Calculated properties

Calculations on zinc blende indium monophosphide (No. 216) (-2.25% strain along [110], no Poisson relaxation) with PET-OMat-S (machine-learned potential) (remark: without LO-TO splitting) yield a top zone-centre optical mode of 294 1/cm. As measured, InP (F-43m) has a highest zone-centre phonon of 304 cm⁻¹ (at room temperature, by Raman scattering, on a single crystal).
With WC, we obtain for rhombohedral barium lead bromide BaPbBr₆ (No. 166) a V/N of 34 A^3/atom.
Calculations on tetragonal ordered In₀.₇₅Ga₀.₂₅Te (No. 97) with DFT-PBEsol yield a unit cell dimension a of 8.191 Å, a cell length c of 7.021 Å, a density of 6.518 g/cc, a mean NN distance of 2.986 Å, a shortest Ga–neighbor distance in the first coordination shell of 3.453 Å and a distance from gallium to the furthest atom in its first coordination sphere of 3.510 Å.
Calculations on orthorhombic HfO₂ (hafnium(IV) oxide) (No. 29) with HSE06@PBE yield a theoretical band gap Eg of 6.2 eV. Experiment gives HfO2 (phase not stated) a band gap of 5.5 eV (bulk).
Calculations on hexagonal titanium molybdenum telluride TiMoTe₄ (No. 187) with DFT (LDA) yield an average DOS within approximately ±0.2 eV of the Fermi level of 0.358 states/eV per atom.
Calculations on In6P2As3Sb (P3m1) (+3% biaxial strain in the (0001) plane) with DFT-PBEsol yield an average DOS within approximately ±0.4 eV of the Fermi level of 0.477 states/eV per atom, an E_strain of 11.88 meV/atom and an average in-plane stress (tensile positive) of 2.430 GPa.
Calculations on tetragonal tin zinc oxide SnZnO₂ (No. 99) with vdW-DF-C09 yield a V/N of 16 A^3/atom.
With HSE06@PBE, we obtain for trigonal PbSi₂C₃ (No. 156) (at 3 GPa) a theoretical lowest direct band-gap energy E_dir of 2.198 eV.
With DFT-PBEsol, we obtain for wurtzite cadmium monoxide (biaxial ε∥ = -2%, (112̄0) plane) an E_strain of 2.684 meV/atom and an average in-plane stress (tensile positive) of -1.170 GPa.
Calculations on tetragonal strontium titanium tin oxide Sr₂TiSnO₆ (No. 83) (biaxial ε∥ = -2.25%, (110) plane) with DFT-PBE yield a CBM effective mass of 0.47 m0.
With revTPSS, we obtain for monoclinic scandium aluminum oxide Sc₃AlO₆ (No. 8) (remark: doubtful: it includes the strain energy of another functional's geometry) a formation energy of -3.3 eV per atom.
With DFT-PBE, we obtain for SiO2 (P6222) (+0.5% biaxial strain in the (0001) plane) a theoretical band gap Eg of 5.5 eV. Measurements on unstrained SiO2 (quartz, P3121) find a band gap of 9.0 eV (approximate).